Calculated properties

Experiment gives ScAlO3 (perovskite, Pnma) at ambient pressure a density of 4.28 g/cm³. With DFT (PBEsol), we obtain for ScAlO3 (space group R3c) (at 7.5 GPa) an a-axis lattice constant of 5.030 Å, a lattice constant c of 12.93 Å, a theoretical density of 4.220 g/cm³, an average distance from each atom to its closest neighbor of 1.896 Å, a distance from scandium to the closest atom in its first coordination shell of 2.034 Å and a longest Sc bond length in the first coordination shell of 2.186 Å.

With TPSS, we obtain for HfTeF₂ (space group P4/mmm) a theoretical E_g^dir of 0.285 eV.

As measured, Ga0.75Al0.25N (alloy, P63mc) has a band gap of 3.95 eV (film, 106 nm, 300 K, spectroscopic ellipsometry). With GW (G0W0 from PBEsol), we obtain for ordered Ga₀.₇₅Al₀.₂₅N (space group Pm) (P = 20 GPa) a theoretical E_g^dir of 4.490 eV.

With r2SCAN+D3(BJ), we obtain for AuCuSn₂ (space group P3̄m1) (ε = +3.6% along [0001], all other strain components zero) a theoretical E_g of 0.00 eV.

Calculations on CdSbScS₄ (space group I4̄) with DFT (PBEsol) yield a theoretical density of 3.642 g/cm³, an average distance from each atom to its closest neighbor of 2.480 Å, an a-axis lattice constant of 5.601 Å, a lattice constant c of 11.84 Å and an average distance from the Sc site to its 4 nearest neighbors of 2.441 Å.

Calculations on rocksalt niobium monocarbide (space group Fm3̄m) ((001) in-plane biaxial strain of +2.25%) with DFT (PBE) yield a lowest zone-center optical phonon frequency (negative if imaginary) of 449.1 cm^-1.

With PET-OMAD-S (machine-learned potential), we obtain for W₂Ti₂C₃Si (space group P3̄m1) (+3.6% shear deformation between [112̄0] and [11̄00]) an elastic strain energy of 5.635 meV per atom and a shear stress of 4.447 GPa.

Calculations on Zr₅Te₂Se₂ (space group C2/m) ((100) in-plane biaxial strain of +2%) with DFT (LDA) yield an average volume per atom of 22.8 A^3/atom.